Simulation summary

Within r2SCAN+rVV10, CaLu2Se4 (Fd-3m) is found to have a formation energy of -2.09 eV per atom.
Within DFT-r2SCAN, hexagonal K3FeTe2O9 (P63/mmc, hexagonal) is found to have a net magnetic moment of 0.00 μB per atom.
cubic CuBeAs (F-43m, cubic) was studied in HSEsol, where its formation energy equals -0.05 eV per atom.
orthorhombic Fe2(PO4)Cl (Fddd, orthorhombic) was studied in r2SCAN+U, where its largest atomic moment equals 3.45 μB, its magnetisation equals 0.00 T and its lead of parallel spins over the best other order equals -23 meV per magnetic atom.
Within r2SCAN+rVV10, CaPd3Cu2As3 (Cmcm) is found to have a formation energy of -0.46 eV per atom.
hexagonal Mo2NH (P63/mmc, hexagonal) (no spin) was studied in DFT-r2SCAN, where its density equals 9.25 g/cm³, its cohesive energy equals 4.95 eV/atom and its states at Fermi level equals 0.27 per eV per atom.
Within DFT-r2SCAN, orthorhombic MnRhGe (Pnma, orthorhombic) is found to have a volume of 14.9 Å³ per atom. Experimentally, MnRhGe (Ima2) has a volume of 14.71 Å³/atom (diffraction).
Within DFT-r2SCAN, tetragonal La2SeS2 (I-42d, tetragonal) is found to have a volume of 26.2 Å³ per atom.
triclinic KMn5O10 (P-1, triclinic) was studied in r2SCAN+U, where its formation energy equals -1.91 eV per atom.
Within DFT-r2SCAN, tetragonal BaSrPdTeO6 (I-4, tetragonal) is found to have a volume of 13.9 Å³ per atom.
Within DFT-PBE, tetragonal Cs2NaMnCl6 (P42/mnm, tetragonal) is found to have a largest atomic moment of 3.51 μB, a magnetisation of 0.16 T and a lead of parallel spins over the best other order of 8 meV per magnetic atom.
tetragonal Li2SrCa2 (P42/mnm, tetragonal) was studied in DFT-PBE, where its volume equals 36.0 Å³ per atom.